First-principles data

At the DFT-PBEsol level, zinc-blende CdS in F-43m shows an a of 5.835 Å, a mass density of 4.831 g/cm3, a mean distance to the closest neighbouring atom of 2.526 Å and a minimum atomic pair distance r_min of 2.526 Å. Measurements on it find a = 5.818 Å and a density of 4.82 g/cm³ (cubic).
According to DFT-PBE, an In dopant on an Al site in cubic Al4Co3Rh in Im-3m (1-in-16 replacement) has an a of 5.831 Å, a doped-site bond distance d_avg, averaged over the 8 nearest neighbours of 2.590 Å and a ΔV_atom/V_atom of 2.020 %.
At the DFT-PBEsol level, a Sn dopant on a Ga site (site 1 of 2) in rhombohedral ordered In0.2Ga0.4Al0.4As in R3m (25% Sn doping) shows an a of 4.099 Å, a lattice constant c of 50.88 Å, a doped-site bond distance d_avg, averaged over the 4 nearest neighbours of 2.688 Å and a ΔV_atom/V_atom of 3.509 %.
According to DFT-PBE, spinel Co3O4 (remark: doubtful: a missing or small moment may come from starting with too little spin, or none) has an a of 8.033 Å. Measurements on it find a = 8.082 Å (spinel, 301 K).
According to DFT-PBEsol, trigonal Al2C2TiW3 in P3m1 has an a of 2.988 Å and a lattice constant c of 13.54 Å.
According to DFT-PBEsol, a Cd dopant on an Al site (4-fold site) in rhombohedral Al2Ga2PtZn in R3m (12.5% Cd doping) has an a of 4.195 Å, a lattice constant c of 20.67 Å, a doped-site bond distance d_avg, averaged over the 4 nearest neighbours of 2.644 Å and a ΔV_atom/V_atom of 1.235 %.
According to DFT (r2SCAN), a Ga dopant on a Sn site in tetragonal ordered Sn0.25Si0.25Ge0.5 in P-4m2 (12.5% Ga doping) has an a of 4.084 Å, a lattice constant c of 5.846 Å, a doped-site bond distance d_avg, averaged over the 4 nearest neighbours of 2.448 Å and a ΔV_atom/V_atom of -1.455 %.
At the DFT-PBEsol level, a Ge dopant on an As site (site 4 of 4) in monoclinic ordered Ga0.5Al0.5As in Cm (biaxial strain: -0.8%, strain plane: (100) ({0001} in the hexagonal basis), doping level: 1 in 16) shows an a of 14.98 Å, a unit-cell edge length b of 3.983 Å, a lattice constant c of 6.884 Å, a doped-site bond distance d_avg, averaged over the 4 nearest neighbours of 2.445 Å and a ΔV_atom/V_atom of 0.478 %.
At the DFT (r2SCAN) level, As substituting for S (site 1 of 2) in CsAg3S2 in C2/m (1 in 12) shows an a of 16.19 Å, a unit-cell edge length b of 4.304 Å, a lattice constant c of 9.152 Å, a doped-site bond distance d_avg, averaged over the 4 nearest neighbours of 2.621 Å and a ΔV_atom/V_atom of 0.455 %.
At the DFT-PBE level, cubic ReSTe in F-43m shows an a of 10.18 Å, a mass density of 8.705 g/cm3, a mean distance to the closest neighbouring atom of 2.508 Å and a minimum atomic pair distance r_min of 2.347 Å. In the lab, ReSTe (F-43m) shows a = 10.044 Å (296 K, diffraction).
According to DFT-PBEsol, tetragonal BNi2 in I4/mcm has an a of 4.921 Å and a lattice constant c of 4.210 Å. In the lab, BNi2 (I4/mcm) shows a = 4.99 Å.
According to PBE+D3(BJ), monoclinic AsBi2SbSeTe5 in Pm has an a of 7.328 Å, a unit-cell edge length b of 4.228 Å, a lattice constant c of 10.16 Å, a mass density of 7.241 g/cm3, a mean distance to the closest neighbouring atom of 2.955 Å and a conventional unit cell angle β of 104.1 °.
At the DFT-PBE level, orthorhombic MoW2 in Fmmm shows an a of 3.175 Å, a unit-cell edge length b of 4.497 Å, a lattice constant c of 13.49 Å, a mass density of 15.99 g/cm3, a mean distance to the closest neighbouring atom of 2.749 Å and a minimum atomic pair distance r_min of 2.749 Å.
At the DFT-PBEsol level, Ge3Si3N8 in Pm shows an a of 7.855 Å, a unit-cell edge length b of 3.006 Å, a lattice constant c of 7.858 Å and a conventional unit cell angle β of 119.6 °.
According to DFT-PBE, Fe substituting for Ni in NiAl in P4/mmm (under -1% of biaxial strain in the (001) plane, 25% Fe) has an a of 2.864 Å, a lattice constant c of 2.922 Å, a doped-site bond distance d_avg, averaged over the 8 nearest neighbours of 2.497 Å and a ΔV_atom/V_atom of -0.590 %.
At the DFT-PBEsol level, an In dopant on a Pb site in rhombohedral CaF4Pb in R-3m (in-plane biaxial strain of -1%, (0001) orientation (pseudocubic {111}), 1-in-4 substitution) shows an a of 3.971 Å, a lattice constant c of 19.62 Å, a doped-site bond distance d_avg, averaged over the 8 nearest neighbours of 2.435 Å and a ΔV_atom/V_atom of -1.150 %.
According to DFT-PBE, tetragonal Al2La in I4_1/amd has an a of 5.763 Å, a lattice constant c of 8.134 Å, a mass density of 4.742 g/cm3, a mean distance to the closest neighbouring atom of 3.044 Å and an average nearest-neighbor distance around La (CN = 16) of 3.414 Å. Measurements on Al2La (Fd-3m) find a density of 4.74 g/cm³ (X-ray density).
At the DFT-PBE level, a C dopant on a N site in γ-Ge3N4 in Fd-3m (1-in-16 replacement) shows an a of 8.341 Å, a doped-site bond distance d_avg, averaged over the 4 nearest neighbours of 2.006 Å and a ΔV_atom/V_atom of 0.985 %.
According to DFT-PBE, orthorhombic MnP2Ru in Pmc2_1 has an a of 2.988 Å, a unit-cell edge length b of 6.095 Å, a lattice constant c of 5.464 Å, a mass density of 7.276 g/cm3, a mean distance to the closest neighbouring atom of 2.275 Å and a minimum atomic pair distance r_min of 2.244 Å.
At the DFT (LDA) level, Si substituting for C in Hf3CN2 in P-3m1 (1 in 4) shows an a of 3.235 Å, a lattice constant c of 7.884 Å, a doped-site bond distance d_avg, averaged over the 6 nearest neighbours of 2.410 Å and a ΔV_atom/V_atom of 4.139 %.
According to DFT-PBE, a F dopant on an O site (2-fold site) in orthorhombic O3PbTi in Cmm2 ((110)-oriented, in-plane biaxial strain of +1%, 1 of 18 sites doped) has an a of 5.438 Å, a unit-cell edge length b of 5.481 Å, a lattice constant c of 4.802 Å, a doped-site bond distance d_avg, averaged over the 2 nearest neighbours of 2.117 Å and a ΔV_atom/V_atom of 0.422 %.
According to DFT-PBE, orthorhombic Au3In3Sb2 in Pmm2 has an a of 5.005 Å, a unit-cell edge length b of 8.542 Å, a lattice constant c of 4.929 Å, a mass density of 9.290 g/cm3, a mean distance to the closest neighbouring atom of 2.799 Å and an average nearest-neighbor distance around In (CN = 4) of 2.868 Å.
According to DFT-PBEsol, C substituting for N (next to 3 Mo and 3 Ta) in TaMo3N4 in P-6m2 (25% C) has an a of 2.875 Å, a lattice constant c of 11.38 Å, a doped-site bond distance d_avg, averaged over the 6 nearest neighbours of 2.190 Å and a ΔV_atom/V_atom of 1.411 %.
According to DFT-PBEsol, a Zn dopant on a Ga site in rhombohedral B4GaN3P2 in R3m (1-in-4 replacement) has an a of 2.946 Å, a lattice constant c of 36.97 Å, a doped-site bond distance d_avg, averaged over the 3 nearest neighbours of 1.926 Å and a ΔV_atom/V_atom of -0.335 %.
At the DFT (r2SCAN) level, an I dopant on a Se site (3-fold site) in hexagonal Nb4Se8V in P6_3/mmc (1-in-16 replacement) shows an a of 6.992 Å, a lattice constant c of 12.92 Å, a doped-site bond distance d_avg, averaged over the 3 nearest neighbours of 2.783 Å and a ΔV_atom/V_atom of 1.284 %.
According to DFT (LDA), a Bi dopant on a Si site (site 2 of 2) in trigonal ordered Si0.25Ge0.75 in P3m1 (25% Bi-doped, under -0.75% (0001) epitaxial strain) has an a of 3.892 Å, a lattice constant c of 13.54 Å, a doped-site bond distance d_avg, averaged over the 4 nearest neighbours of 2.758 Å and a ΔV_atom/V_atom of 4.951 %.
At the DFT-PBE level, a Si dopant on an Al site in cubic AlV3 in Pm-3n (1-in-8 replacement) shows an a of 4.804 Å, a doped-site bond distance d_avg, averaged over the 12 nearest neighbours of 2.623 Å and a ΔV_atom/V_atom of -0.800 %.
At the DFT-PBE level, a Sr dopant on an Y site in rhombohedral Al2BiO6Y in R32 (1-in-4 replacement) shows an a of 5.374 Å, a lattice constant c of 12.96 Å, a doped-site bond distance d_avg, averaged over the 3 nearest neighbours of 2.434 Å and a ΔV_atom/V_atom of 0.679 %.
At the DFT-PBE level, trigonal ordered Sc0.5Ga0.5N in P3m1 shows an a of 3.368 Å, a lattice constant c of 10.72 Å, a mass density of 4.498 g/cm3, a mean distance to the closest neighbouring atom of 2.016 Å and a minimum atomic pair distance r_min of 1.968 Å.
According to DFT-PBE, a Fe dopant on a Co site (site 3 of 3) in hexagonal Co5Pd in P-6m2 (5% Fe doping) has an a of 2.572 Å, a lattice constant c of 12.34 Å, a doped-site bond distance d_avg, averaged over the 12 nearest neighbours of 2.576 Å and a ΔV_atom/V_atom of 0.454 %.
At the DFT-PBEsol level, tetragonal ordered CdS0.4Se0.4Te0.2 in I-4m2 shows an a of 4.302 Å and a lattice constant c of 30.03 Å.
According to DFT-PBEsol, Ga3AlSb4 in Cm has an a of 14.36 Å, a unit-cell edge length b of 4.337 Å, a lattice constant c of 7.498 Å, a mass density of 5.223 g/cm3, a mean distance to the closest neighbouring atom of 2.648 Å and a conventional unit cell angle β of 100.1 °.